First-principles data

Within PET-OMat-S (machine-learned potential), ordered W0.5Mo0.5Co3 (space group P-6m2) is found to have an elastic constant C44 of 115.3 GPa, a Poisson's ratio (Hill average) of 0.270, a longitudinal speed of sound in a polycrystal of 6.034 km/s, a transverse speed of sound in a polycrystal of 3.389 km/s and an elastic Debye temperature of 497.8 K.
AlTi4N5 (space group R-3m) was studied in MACE-MPA-0 (machine-learned potential), where its elastic constant C44 equals 157.9 GPa, its Poisson's ratio (Hill average) equals 0.242, its longitudinal speed of sound in a polycrystal equals 9.253 km/s, its transverse speed of sound in a polycrystal equals 5.401 km/s and its elastic Debye temperature equals 845.4 K.
Within SevenNet-l3i5 (machine-learned potential), Ru3Co3Al2 (space group P-6m2) is found to have an elastic constant C44 of 37.17 GPa.
Hg2Zn2S3Se (space group P3m1) was studied in RPBE (remark: doubtful), where its elastic constant C44 equals 14.77 GPa, its Poisson's ratio (Hill average) equals 0.364, its longitudinal speed of sound in a polycrystal equals 3.504 km/s, its transverse speed of sound in a polycrystal equals 1.618 km/s and its elastic Debye temperature equals 184.1 K.
Within MACE-MPA-0 (machine-learned potential), PbNbBa2O6 (space group P4/mmm) is found to have an elastic constant C44 of 42.16 GPa, a Poisson's ratio (Hill average) of 0.283, a longitudinal speed of sound in a polycrystal of 5.169 km/s, a transverse speed of sound in a polycrystal of 2.843 km/s and an elastic Debye temperature of 373.0 K.
ordered Ge0.9Si0.1 (space group R3m) was studied in GFN1-xTB (tight binding), where its elastic constant C44 equals 30.85 GPa, its Poisson's ratio (Hill average) equals 0.287, its Vickers hardness (empirical estimate) equals 5.151 GPa, its longitudinal speed of sound in a polycrystal equals 4.933 km/s, its transverse speed of sound in a polycrystal equals 2.696 km/s and its elastic Debye temperature equals 309.8 K.
rutile SnO2 (space group P4_2/mnm) was studied in MACE-MPA-0+D3(BJ) (machine-learned potential), where its elastic constant C44 equals 87.97 GPa, its Poisson's ratio (Hill average) equals 0.298, its longitudinal speed of sound in a polycrystal equals 6.629 km/s, its transverse speed of sound in a polycrystal equals 3.556 km/s and its elastic Debye temperature equals 511.7 K. In the lab, it shows a C44 of 103.1 GPa (cassiterite (rutile structure), 298 K), a Poisson's ratio of 0.29 (298 K), a longitudinal speed of sound of 7.02 km/s (rutile), a transverse speed of sound of 3.4 km/s (cassiterite) and a Debye temperature of 554.8 K (rutile, 298 K, from elastic constants, Hill average of measured single-crystal constants).
Nb4TaTiN6 (space group P3m1) was studied in PET-OMat-S (machine-learned potential), where its elastic constant C44 equals 157.0 GPa.
ordered GaTe0.25Se0.5S0.25 (space group P3m1) was studied in SevenNet-0+D3(BJ) (machine-learned potential), where its elastic constant C44 equals 7.35 GPa.
Within SevenNet-0 (machine-learned potential), Hg3SSeTe (space group P3m1) (fixed Cd3SSeTe cell) is found to have an elastic constant C44 of 5.68 GPa, a Poisson's ratio (Hill average) of 0.423, a longitudinal speed of sound in a polycrystal of 2.688 km/s, a transverse speed of sound in a polycrystal of 0.982 km/s and an elastic Debye temperature of 106.0 K.
Within SevenNet-0 (machine-learned potential), Bi2Mn3Zr3 (space group R32) is found to have an elastic constant C44 of 34.38 GPa.
Within PET-OMat-S (machine-learned potential), GaY2N3 (space group I4/mmm) (fixed Y2InN3 cell) is found to have an elastic constant C44 of 94.20 GPa.
Sc2BaSi2O8 (space group P-3) was studied in SevenNet-l3i5 (machine-learned potential), where its elastic constant C44 equals 19.40 GPa, its Poisson's ratio (Hill average) equals 0.340, its longitudinal speed of sound in a polycrystal equals 5.571 km/s, its transverse speed of sound in a polycrystal equals 2.745 km/s and its elastic Debye temperature equals 356.3 K.
InN was studied in LDA (remark: doubtful), where its elastic constant C44 equals 48.90 GPa, its Poisson's ratio (Hill average) equals 0.332, its Vickers hardness (empirical estimate) equals 8.335 GPa, its longitudinal speed of sound in a polycrystal equals 5.568 km/s, its transverse speed of sound in a polycrystal equals 2.792 km/s and its elastic Debye temperature equals 377.2 K. In experiments on InN (P63mc), the Vickers hardness is 11.2 GPa and the Debye temperature is 660 K (calorimetric, fit over narrow temperature range, heat capacity Debye fit). In experiments on InN (P63mc), the C44 is 55 GPa (film, grazing-incidence inelastic x-ray scattering).
Within PET-MAD-S 1.6 (machine-learned potential), ordered GeSSe0.25Te0.75 (space group R3m) is found to have an elastic constant C44 of 13.70 GPa, a Poisson's ratio (Hill average) of 0.337, a longitudinal speed of sound in a polycrystal of 3.151 km/s, a transverse speed of sound in a polycrystal of 1.562 km/s and an elastic Debye temperature of 180.4 K.
chalcopyrite MgSiP2 was studied in SevenNet-l3i5 (machine-learned potential), where its elastic constant C44 equals 41.56 GPa, its Poisson's ratio (Hill average) equals 0.318, its longitudinal speed of sound in a polycrystal equals 6.944 km/s, its transverse speed of sound in a polycrystal equals 3.589 km/s and its elastic Debye temperature equals 432.1 K.
Within SevenNet-0 (machine-learned potential), Hf6C5N (space group P-3m1) is found to have an elastic constant C44 of 160.4 GPa, a Poisson's ratio (Hill average) of 0.266, a longitudinal speed of sound in a polycrystal of 5.876 km/s, a transverse speed of sound in a polycrystal of 3.317 km/s and an elastic Debye temperature of 474.4 K.
SnPbTe2 (space group P4/mmm) was studied in PW91, where its elastic constant C44 equals 15.36 GPa, its Poisson's ratio (Hill average) equals 0.236, its longitudinal speed of sound in a polycrystal equals 3.277 km/s, its transverse speed of sound in a polycrystal equals 1.925 km/s and its elastic Debye temperature equals 195.8 K. Experiment gives Pb0.50Sn0.50Te (alloy, NaCl structure, Fm-3m) a Debye temperature of 181.7 K (from elastic constants, from room-temperature elastic constants).
Within PBE, rock-salt HfN (space group Fm-3m) is found to have an elastic constant C44 of 120.1 GPa, a Poisson's ratio (Hill average) of 0.255, a longitudinal speed of sound in a polycrystal of 5.948 km/s, a transverse speed of sound in a polycrystal of 3.412 km/s and an elastic Debye temperature of 497.7 K. Experimentally, HfN (Fm-3m) has a C44 of 150 GPa (295 K, neutron scattering), a Poisson's ratio of 0.28 (sound velocity) and a Debye temperature of 421 K (B1, calorimetric, computed per mole of metal atoms, not per mole of all atoms, low-temperature specific heat).
B2 AuZn (space group Pm-3m) was studied in r2SCAN, where its elastic constant C44 equals 51.66 GPa and its Poisson's ratio (Hill average) equals 0.415. Experiment gives it a C44 of 66.6 GPa (single crystal, 0 K, resonant ultrasound spectroscopy).
Al2InAsSb2 (space group I-4m2) was studied in PET-MAD-S 1.6 (machine-learned potential), where its elastic constant C44 equals 35.71 GPa.
ScBN2 (space group P4/mmm) was studied in PET-MAD-S 1.6 (machine-learned potential), where its elastic constant C44 equals 118.7 GPa, its Poisson's ratio (Hill average) equals 0.235, its longitudinal speed of sound in a polycrystal equals 10.29 km/s, its transverse speed of sound in a polycrystal equals 6.058 km/s and its elastic Debye temperature equals 948.1 K.
Within SevenNet-l3i5 (machine-learned potential), In4AlN5 (space group R3m) is found to have an elastic constant C44 of 44.06 GPa, a Poisson's ratio (Hill average) of 0.326, a Vickers hardness (empirical estimate) of 8.038 GPa, a longitudinal speed of sound in a polycrystal of 5.784 km/s, a transverse speed of sound in a polycrystal of 2.941 km/s and an elastic Debye temperature of 397.8 K.
Ga3P2Sb (space group P3m1) was studied in MACE-MPA-0 (machine-learned potential), where its elastic constant C44 equals 31.09 GPa, its Poisson's ratio (Hill average) equals 0.286, its Vickers hardness (empirical estimate) equals 4.860 GPa, its longitudinal speed of sound in a polycrystal equals 4.833 km/s, its transverse speed of sound in a polycrystal equals 2.644 km/s and its elastic Debye temperature equals 305.9 K.
tetragonal BaO2 (space group I4/mmm) was studied in MACE-MPA-0 (machine-learned potential), where its elastic constant C44 equals 32.04 GPa, its Poisson's ratio (Hill average) equals 0.298, its longitudinal speed of sound in a polycrystal equals 5.026 km/s, its transverse speed of sound in a polycrystal equals 2.697 km/s and its elastic Debye temperature equals 345.9 K.
GaYN2 (space group P3m1) was studied in MACE-MPA-0 (machine-learned potential), where its elastic constant C44 equals 41.47 GPa, its Poisson's ratio (Hill average) equals 0.337, its longitudinal speed of sound in a polycrystal equals 5.324 km/s, its transverse speed of sound in a polycrystal equals 2.643 km/s and its elastic Debye temperature equals 355.4 K.
Within PET-OMAD-S (machine-learned potential), ordered Ta0.5Nb0.5C (space group P4/mmm) is found to have an elastic constant C44 of 100.3 GPa, a Poisson's ratio (Hill average) of 0.289, a longitudinal speed of sound in a polycrystal of 6.525 km/s, a transverse speed of sound in a polycrystal of 3.556 km/s and an elastic Debye temperature of 531.3 K.
TaMnBa2O6 (space group P4/mmm) was studied in PET-OMat-S (machine-learned potential), where its elastic constant C44 equals 85.48 GPa, its Poisson's ratio (Hill average) equals 0.229, its longitudinal speed of sound in a polycrystal equals 5.703 km/s, its transverse speed of sound in a polycrystal equals 3.382 km/s and its elastic Debye temperature equals 462.1 K.
Within PET-OMat-S (machine-learned potential), CoSrNO2 (space group P4/mmm) is found to have an elastic constant C44 of 37.02 GPa, a Poisson's ratio (Hill average) of 0.319, a longitudinal speed of sound in a polycrystal of 5.587 km/s, a transverse speed of sound in a polycrystal of 2.882 km/s and an elastic Debye temperature of 423.7 K.
Within PET-OMat-S (machine-learned potential), InBSb2 (space group P3m1) is found to have an elastic constant C44 of 20.20 GPa, a Poisson's ratio (Hill average) of 0.348, a Vickers hardness (empirical estimate) of 2.451 GPa, a longitudinal speed of sound in a polycrystal of 3.424 km/s, a transverse speed of sound in a polycrystal of 1.652 km/s and an elastic Debye temperature of 187.2 K.
Within LAK, Pt is found to have an elastic constant C44 of 33.97 GPa, a Poisson's ratio (Hill average) of 0.427, a longitudinal speed of sound in a polycrystal of 3.523 km/s, a transverse speed of sound in a polycrystal of 1.259 km/s and an elastic Debye temperature of 168.7 K. In the lab, it shows a C44 of 76.5 GPa (single crystal, 300 K), a Poisson's ratio of 0.38 (fcc, commercial purity), a longitudinal speed of sound of 4080 m/s (fcc, 293 K), a transverse speed of sound of 1730 m/s (293 K) and a Debye temperature of 240 K (fcc).
LiGa2 (space group Fm-3m) was studied in RPBE, where its elastic constant C44 equals 5.60 GPa, its Poisson's ratio (Hill average) equals 0.424, its longitudinal speed of sound in a polycrystal equals 2.945 km/s, its transverse speed of sound in a polycrystal equals 1.068 km/s and its elastic Debye temperature equals 135.9 K.